First-principles data

Q: What does HSE give for CsHSe [R3m]?
A: The calculated largest Eg near the Fermi energy is 3.654 eV and the calculated gap between the highest occupied and lowest unoccupied levels is 3.654 eV.

Task: estimate the GGA-PBEsol result for MgCuAs [P3m1].
Answer: atomic volume 18.1 A^3/atom
In the lab, MgCuAs (P4/nmm) shows a volume of 16.31 Å³/atom (diffraction).

Q: What does PBEsol+D3 give for Cd2Hg3Te5 [Imm2] (remark: doubtful: it includes the strain energy of another functional's geometry)?
A: The formation energy from the elements is -0.14 eV atom⁻¹.

Task: estimate the r²SCAN result for Si on the Ga site in GaAl2AsSb2 [I-4m2] (site fraction 1/5).
Answer: substitutional energy 1.73 eV

Task: estimate the LDA result for a neutral vacant Sc site (site 3 of 3) in YSc3Cu4 [P4/mmm] (32-atom cell, chemical potentials of the pure elements) (remark: doubtful: it includes the strain energy of another functional's geometry).
Answer: defect formation enthalpy ΔHf 3.20 eV

Q: What does HSE12s give for the (110) surface of NbNi2Sn [Fm-3m] (slab thickness = 13.0 Å)?
A: The E_vac − EF is 4.62 eV.

Q: What does r²SCAN+rVV10 give for Sn on the Al site (15-fold site) in Fe3Al2Si3 [P-1] (site fraction 1/8) (remark: doubtful)?
A: The substitutional energy is 1.87 eV.

Q: What does HSE give for Ir on the Ru site in Ti4RuAlN2 [P-6m2] (site fraction 1/4)?
A: The mean density of states in a window of roughly ±0.4 eV centred on EF is 0.415 states/eV per atom.